Simulation summary

Experiment gives unstrained CuAl0.5Ga0.5O2 (alloy, R-3m) a band gap of 2.84 eV (optical absorption). We ran DFT-LDA on Cu2GaAlO4 [P-3m1] (+1% uniaxial strain along [11-20], other dimensions held) and found that its calculated band gap Eg is 1.3 eV.